## Al2HfSe5 [Cmcm, orthorhombic]
r²SCAN+rVV10 results
calculated density: 4.75 g/cm3
formation energy ΔEcp relative to the most competing phases: 44 meV per atom
cohesive energy per atom: 4.62 eV/atom

## TeS7 [P2_12_12_1, orthorhombic]
r²SCAN+rVV10 results
E_form: 0.03 eV/atom

## LiNiMnO4 [Imma, orthorhombic], u: 13.0, double counting: following, bands: pbesol, kelvin: 600
PBEsol+DMFT at 600 K with U = 13 eV, paramagnetic results
calculated paramagnetic-phase band gap from dynamical mean-field theory: 0.0 eV
maximum single-axis long-lived local moment of the paramagnetic phase from DMFT: 2.96 μB
largest equal-time local moment ⟨m_z²⟩^(1/2) from dynamical mean-field theory (DMFT): 3.15 μB

## NaMn3AlO8 [P-1, triclinic]
HSE06 results
magnetization M: 0.00 Bohr magnetons per atom

## GaSi5 [R-3m, rhombohedral]
r2SCAN results
calculated density: 2.89 g/cm3
formation energy ΔEcp relative to the most competing phases: 22 meV per atom
cohesive energy per atom: 4.34 eV/atom
electronic density of states at the Fermi level N(EF): 0.04 per eV per atom

## Heusler Co2TiAl [Fm-3m]
PBEsol results
maximum on-site magnetic moment: 0.57 μB
magnetic polarization J: 0.24 T
abs(P(EF)): 69 %
energy gain of the FM state over the most stable alternative spin configuration: 9 meV per magnetic atom
measured: ordered moment = 0.35 μB (for Co), net moment = 0.185 μB/atom

## Sc2Be2C2S [P6_3/mmc, hexagonal]
HSE06 results
calculated smallest direct gap: 2.29 eV

## InTa3N6 [Ia-3]
r2SCAN results
magnetization M: 0.00 Bohr magnetons per atom

## Fe2AlO4 [C2/c, monoclinic]
r²SCAN+U results
E_form: -2.24 eV/atom

## FeAl [P4/mmm]
r2SCAN results
magnetization M: 0.00 Bohr magnetons per atom

## h-iron(II,III) oxide [Cmcm, orthorhombic]
r²SCAN+U results
elastic shear modulus: 80 GPa
Young's modulus: 211 GPa
measured: Fe3O4 (magnetite, Fd-3m): Young's modulus = 219 GPa; Fe3O4 (magnetite, inverse spinel, Fd-3m): shear modulus = 60.3 GPa (single crystal, VRH average from single-crystal constants, GHz ultrasonic interferometry)

## HfV2Co [R3m, rhombohedral]
r2SCAN results
magnetization M: 0.00 Bohr magnetons per atom

## HfTi2Cr3Ge3 [Pnma, orthorhombic], (001)-oriented surface
r2SCAN results
surface energy σ: 2.02 J/m²

## wurtz-kesterite copper zinc germanium sulfide, (230)-oriented surface
r2SCAN results
surface energy σ: 0.48 J/m²

## tetragonal zirconium oxysulfide, compare: structure
LDA against the same structure relaxed again results
total energy in the local density approximation minus that of the lower structure in the attempt's report: -45 meV per atom

## BTe [P-3, trigonal]
r²SCAN+rVV10 results
calculated density: 5.39 g/cm3
cohesive energy per atom: 4.31 eV/atom

## manganese(III) oxide [Pa-3, cubic]
r²SCAN+U results
calculated density: 4.95 g/cm3
formation energy ΔEcp relative to the most competing phases: 6 meV per atom
electronic density of states at the Fermi level N(EF): 0.13 per eV per atom
measured: Mn2O3 (phase not stated): density = 4.89 g/cm³ (298 K)

## MgAg4Bi2 [P3]
r²SCAN+rVV10 results
E_form: 0.10 eV/atom

## CoCuBe [P4/mmm, tetragonal], (101)-oriented surface
PBEsol results
surface energy σ: 2.31 J/m²

## Ba5C2F2 [Cm, monoclinic]
r2SCAN results
maximum on-site magnetic moment: 0.07 μB
magnetic polarization J: 0.04 T
abs(P(EF)): 8 %

## Mg3Mn2N4 [Pmmn, orthorhombic]
r2SCAN results
E_form: -0.80 eV/atom

## Ni3TiO5 [P2_1/c, monoclinic]
r²SCAN+U results
maximum on-site magnetic moment: 1.68 μB
magnetic polarization J: 0.00 T
energy gain of the FM state over the most stable alternative spin configuration: -41 meV per magnetic atom

## ruthenium ditelluride [R-3m, rhombohedral]
the learned potential PET-MAD, at its own relaxed structure and not DFT's results
equilibrium volume predicted by a machine-learned interatomic potential: 26.37 Å³ per atom
MLIP formation energy (MLIP-relaxed structures): -0.164 eV/atom
energy relative to competing phases from a machine-learning potential at its own optimized geometries: 230 meV per atom
measured: RuTe2 (pyrite type, Pa-3): formation enthalpy = -179 kJ/mol (298 K); RuTe2 (Pnnm): volume = 22.66 Å³/atom (diffraction)

## AuP [P2_1/c, monoclinic]
r²SCAN+rVV10 results
magnetization M: 0.00 Bohr magnetons per atom